Computed values

r2SCAN meta-GGA predicts that Sc3Ti5N8 (R-3m) has a volume of 10.1 Å3/atom.

r²SCAN+rVV10 predicts that vacancy-ordered double perovskite cesium hexabromotellurate has a volume of 35.6 Å3/atom. Experiment gives it a volume of 35.71 Å³/atom (diffraction).

r2SCAN meta-GGA predicts that La3NiAlS7 (P63) has a volume of 22.7 Å3/atom.

r²SCAN+U predicts that FeAlF5 (Immm) has a volume of 11.8 Å3/atom. In experiments on it, the volume is 11.71 Å³/atom (diffraction).

HSE06 hybrid DFT gives ordered CdSnAs1.5P0.5 (C2) a volume of 27.6 Å3/atom.

r2SCAN meta-GGA predicts that GdMgSn (I4/mmm) has a volume of 26.0 Å3/atom.

HSE06 hybrid DFT predicts that LuZnFeO4 (R3m) has a volume of 12.2 Å3/atom.

r2SCAN meta-GGA predicts that Sr5Pt4 (Pnma) has a volume of 27.9 Å3/atom.